Simulation summary

When calcite-type VBO3 (space group R-3c) is calculated with PBE+U, the E_f is -2.73 eV per atom.
We ran LDA on tetragonal YIn2GaN4 (space group I4/mmm) (remark: doubtful: it includes the strain energy of another functional's geometry) and found that its E_f is -0.58 eV per atom.
When Cr2O5 (space group Pmmn) is calculated with LDA (remark: doubtful: it relaxed to a cell whose proportions differ from the given one's by over 8%), the E_f is -2.18 eV per atom.
We ran SevenNet-0 (machine-learned potential) on tetragonal Ba2TiPbO6 (space group P4/mmm) and found that its E_f is -2.40 eV per atom.
When rhombohedral PbZnTiS4 (space group R3m) is calculated with LDA, the E_f is -0.90 eV per atom.
When La2MnTiS6 (space group Fm-3m) is calculated with PBEsol, the E_f is -1.46 eV per atom.
We ran MACE-MPA-0 (machine-learned potential) on monoclinic Sn2Ge3Te5 (space group C2/m) and found that its E_f is -0.18 eV per atom.
When orthorhombic ScFePd (space group Imma) is calculated with PET-OMat-S (machine-learned potential), the E_f is -0.44 eV per atom.
When Ag2PbGeO4 (space group Ama2) is calculated with PBEsol, the E_f is -0.91 eV per atom.
We ran PBE+U on orthorhombic GdCu8As2P3 (space group Pmmn) and found that its E_f is -0.19 eV per atom.
We ran r2SCAN on orthorhombic SrLa (space group Cmmm) and found that its E_f is 0.16 eV per atom.
When trigonal SrHg2As2 (space group P-3m1) is calculated with PBEsol, the E_f is -0.44 eV per atom.
We ran PET-OMat-S (machine-learned potential) on cubic Cd3ZnN (space group Pm-3m) and found that its E_f is 0.48 eV per atom.
In experiments on MnS (Fm-3m), the formation enthalpy is -214 kJ/mol, or -1.11 eV/atom (298 K, thermochemical tables). When α-MnS (space group Fm-3m) is calculated with PET-OMat-S (machine-learned potential) (remark: not the ground state), the E_f is -0.53 eV per atom.
When hexagonal WSn2 (space group P6_222) is calculated with PET-MAD-S 1.6 (machine-learned potential), the E_f is 0.56 eV per atom.
We ran PBEsol on trigonal Sn3SiC2 (space group P3m1) (remark: doubtful: it includes the strain energy of another functional's geometry) and found that its E_f is 0.48 eV per atom.
When tetragonal Ir2GeSi (space group P4/mmm) is calculated with PBE (remark: doubtful: it includes the strain energy of another functional's geometry), the E_f is -0.20 eV per atom.
When hexagonal Ti6GaSn (space group P-6m2) is calculated with SevenNet-l3i5 (machine-learned potential), the E_f is -0.35 eV per atom.
We ran rSCAN on tetragonal SrCaMn2Bi4 (space group P4mm) (remark: not the ground state; doubtful: it includes the strain energy of another functional's geometry) and found that its E_f is -0.46 eV per atom.
When rhombohedral Au4GaSn (space group R3) is calculated with PBEsol, the E_f is -0.06 eV per atom.
We ran LDA on cubic Sr2NiWO6 (space group Fm-3m) (remark: doubtful: the run may have ended in a false, metastable or unconverged electronic or spin state) and found that its E_f is -2.63 eV per atom.
When tetragonal Ru2Co3Ni3 (space group P-4m2) is calculated with PBE (remark: doubtful: it includes the strain energy of another functional's geometry), the E_f is 0.18 eV per atom.
We ran LDA on orthorhombic Ti2TaNi6Pt3 (space group Pmm2) and found that its E_f is -0.56 eV per atom.
We ran LDA on trigonal ScCu2GaO4 (space group P-31m) (remark: doubtful: it includes the strain energy of another functional's geometry) and found that its E_f is -2.10 eV per atom.
When cubic perovskite KSnI3 (space group Pm-3m) is calculated with PBEsol, the E_f is -1.00 eV per atom.
Measurements on ZrO2 (monoclinic, P21/c) find a formation enthalpy of -258.5 kcal/mol (298 K). When cubic ZrO2 (space group Fm-3m) is calculated with r2SCAN, the E_f is -3.75 eV per atom.
We ran MACE-MPA-0 (machine-learned potential) on tetragonal KScHf2O6 (space group P4/mmm) and found that its E_f is -3.11 eV per atom.
When rhombohedral MoCoSi4 (space group R-3m) is calculated with PBE, the E_f is -0.18 eV per atom.
We ran LAK on orthorhombic Ni3Ag2CuSn2 (space group Pmm2) (remark: doubtful: it includes the strain energy of another functional's geometry) and found that its E_f is 0.16 eV per atom.
We ran PBE on tetragonal PdNiSi2 (space group P4mm) and found that its E_f is -0.42 eV per atom.
We ran rev-vdW-DF2 on monoclinic PdMoSe4 (space group P2/m) and found that its E_f is -0.26 eV per atom.
When monoclinic LuAlS3 (space group C2/m) is calculated with PBE, the E_f is -1.45 eV per atom.